Simulation summary

formula & space group & system & theory & remark & result & experiment \\
\hline
Mg2Ga2Al3 & C2/m & In_Ga, 1 in 8 & DFT (LDA) & doubtful: it includes the strain energy of another functional's geometry & ΔE_sub 0.6 eV & - \\
YbSn3 & - & (111) surface slab, about 11 Å thick, with Ge for the outermost Sn & MVS & 4f levels left out & calculated Eg 0.0 eV & - \\
plutonium(III) iodide & Cmcm & two-dimensional (2D) nanosheet, 1 layer & rVV10+U & - & ionization potential (IP) 6.0 eV & - \\
CoNiAs & F-43m & Cu substituting for Co, 1 in 8 & r2SCAN+rVV10 & doubtful & ΔE_sub 0.0 eV & - \\
Bi3PS3 & P2_1/m & (010)-oriented surface, 8.1 Å film & DFT (LDA) & - & CBM depth below vacuum 4.4 eV & - \\
CaMgGe & P4/nmm & neutral Ge interstitial, 48-atom cell, from the pure elements & PET-OMAD-S+D3(BJ) (machine-learned potential) & - & energy of formation 1.5 eV & - \\
ZrCu2In & - & (110) surface slab, about 9 Å thick & DFT-PBEsol & - & electronic density of states near the Fermi level (within about 0.2 eV) 0.503 states/eV per atom & - \\
CoPt2Cu & I4/mmm & (100)-oriented surface, 3.8 Å film & DFT-r2SCAN & - & electronic density of states near the Fermi level (within about 0.2 eV) 0.846 states/eV per atom; spin polarization near EF -56.86 %; max. atomic spin moment ms 2.292 μ_B & - \\
HfZrSn & Pnma & (100)-oriented surface, 11.7 Å film & GAM & doubtful: it includes the strain energy of another functional's geometry & surface energy γ 2.1 J/m^2 & - \\
Co2B & I4/mcm & F substituting for B, 1 in 8 & DFT-r2SCAN & - & unit-cell parameter a 5.019 angstrom; lattice parameter c 4.235 angstrom; average bond length at the dopant site (10 nearest neighbors) 2.253 angstrom; atomic volume change ΔΩ/Ω0 3.404 % & - \\
La4Ti3O12 & R-3 & - & DFT-HSE06 & - & calculated largest spacing between adjacent energy levels near the Fermi level 4.572 eV; calculated energy separation between the highest filled and lowest empty states 4.572 eV & band gap = 3.95 eV (powder, diffuse reflectance onset) \\
TaNi4Al5 & P4/mmm & (110)-oriented surface, 6.0 Å film & DFT-PBEsol & - & electron work function 4.7 eV & - \\
SrCaMg4Ag8 & P4/mmm & - & DFT-r2SCAN & - & E_f -0.2 eV atom⁻¹ & - \\
NbAu4 & I4/mmm & (101)-oriented surface, 8.6 Å film & DFT-HSE06 & - & electron work function 4.8 eV & - \\
Ca3Au4 & R-3 & Zn_Au (site 1 of 3), 1 in 16 & PET-OMAD-S (machine-learned potential) & - & ΔE_sub 1.0 eV & - \\
Ag2CdGeTe4 & I-4 & neutral Ge_Cd, 32-atom cell & DFT-HSE06 & doubtful & calculated largest spacing between adjacent energy levels near the Fermi level 0.533 eV & - \\